Simulation summary

Within r2SCAN+rVV10, CsSiBr3 in R-3m is found to have a theoretical density of 3.42 g/cm³ and a cohesive energy (E_coh) of 3.08 eV per atom.
Within DFT (PBE), the niobium selenide NbSe in P-6m2 is found to have a cell volume per atom of 18 Å³ per atom.
PrH2F in I4/mmm was studied in DFT (r2SCAN) (remark: 4f moments left out), where its magnetic moment per atom equals 0.0 Bohr magnetons per atom.
the calcium palladium oxide Ca3PdO4 in Cmmm was studied in r2SCAN+rVV10, where its E_f equals -2.6 eV per atom.
Within DFT (PBEsol), the lead cadmium sulfide PbCdS2 in R-3m is found to have a cell volume per atom of 23 Å³ per atom.
the Ba-Au compound BaAu4 in I4/mmm was studied in DFT (r2SCAN), where its theoretical density equals 12.54 g/cm³, its energy relative to competing phases equals 33 meV atom⁻¹ and its N(EF) equals 0.18 per eV per atom.
the Pt-Be compound PtBe2 in I4/mmm was studied in DFT (r2SCAN), where its cell volume per atom equals 11 Å³ per atom.
Na3H3Se2S in P3m1 was studied in DFT (r2SCAN), where its magnetic moment per atom equals 0.0 Bohr magnetons per atom.
Within hybrid DFT (HSE06), SrMgSbH in P3m1 is found to have a computed Eg of 2.0 eV.
In experiments on HgIBr (alloy, Cmc21), the band gap is 2.7 eV (approximate absorption edge from UV-vis diffuse reflectance). HgIBr in Cmc21 was studied in r2SCAN+rVV10, where its computed Eg equals 2.3 eV.
Within r2SCAN+rVV10, Sr3SbI3 in Pm-3m is found to have a theoretical density of 4.35 g/cm³, an energy relative to competing phases of 9 meV atom⁻¹ and a cohesive energy (E_coh) of 3.61 eV per atom.
RbMgPS4 in I222 was studied in r2SCAN+rVV10, where its computed Eg equals 3.2 eV.
Within DFT (r2SCAN), the Pd-Pb compound PdPb2 in Fm-3m is found to have a magnetic moment per atom of 0.0 Bohr magnetons per atom.
RePS in P21/c was studied in DFT (r2SCAN), where its cell volume per atom equals 15 Å³ per atom.
Within at 0 K, r2SCAN, the lithium aluminum rhenium oxide Li2AlReO6 in R3 is found to have a largest clamped electro-optic coefficient of 3.13 pm/V, a clamped n³r along the optimal direction of 36.6 pm/V and a highest ratio of constant-strain n³r to relative permittivity along the field of 1.26 pm/V.
the cesium silver gold oxide Cs2AgAuO2 in Fmmm (temperature: 300) was studied in Boltzmann equation in PET-MAD, on a structure that the potential relaxed and DFT didn't, where its directionally averaged lattice contribution to the thermal conductivity at 300 K (MLFF + BTE) equals 1.12 W/(m K), its largest eigenvalue of the κl tensor at 300 K (MLIP + BTE) equals 1.38 W/(m K), its phonon thermal conductivity κph in the direction where it is lowest, from the Boltzmann equation with an ML potential at 300 K equals 0.98 W/(m K), its ratio of maximum to minimum directional lattice thermal conductivity at 300 K from the Boltzmann transport equation with a machine learning interatomic potential equals 1.40, its average isotopically pure lattice thermal conductivity at 300 K (BTE, machine-learning potential) equals 1.13 W/(m K) and its phonon ⟨Γ/ω⟩ at 300 K (MLIP, BTE) equals 3.2 %.
LaBi3O4S2 in Pc was studied in DFT (r2SCAN), where its computed minimum direct band gap equals 2.55 eV.
Within r2SCAN+rVV10, Th2O2Te in I4/mmm is found to have a solar absorptivity of a planar surface of 67 %, a plasmonic figure of merit −ε′/ε″ at 633 nm of 0.00, a reflectivity R(λ = 633 nm) of 22 %, a luminous transmittance in daylight (10 nm film) of 77 %, a reflectance difference between polarizations at 633 nm of 6 points and a principal plasma energy ratio ħω_p,mid/ħω_p,max of 1.
the thallium tin fluoride TlSnF3 in R3m was studied in r2SCAN with spin-orbit coupling, where its Rashba parameter at the VBM (r2SCAN) equals 0.11 eV Å and its valence-band-edge valley splitting calculated with r²SCAN equals 0.000 meV.
Within DFT (PBEsol), the strontium platinum arsenide SrPtAs in P63/mmc (wavelength: 633, thickness: 10) is found to have a smallest principal plasma frequency ħω_p of 1.62 eV, a width of the transparency window above the lowest plasmon of 0.00 eV, a reflectivity R(λ = 633 nm) of 61 %, a plasmonic figure of merit −ε′/ε″ at 633 nm of 0.89, a color coordinate L* of 75 and a color coordinate a* of 9.
the Y-Pd-In compound YPd2In in P63/mmc was studied in DFT (r2SCAN), where its shear elastic modulus equals 35 GPa and its elastic modulus (E) equals 93 GPa.
the potassium copper hydride KCuH3 in I4/mmm was studied in r2SCAN with independent particles and HSE06's gap, where its theoretical maximum solar cell efficiency for a film 50 nm thick equals 27.6 %.
Within r2SCAN+rVV10, Na5Li2P5O16 in Cc is found to have a computed Eg of 5.4 eV.
Within r2SCAN+rVV10, Y3CI3 in P21/m is found to have a theoretical density of 5.58 g/cm³, an energy relative to competing phases of -5 meV atom⁻¹, a cohesive energy (E_coh) of 4.82 eV per atom and a N(EF) of 0.24 per eV per atom.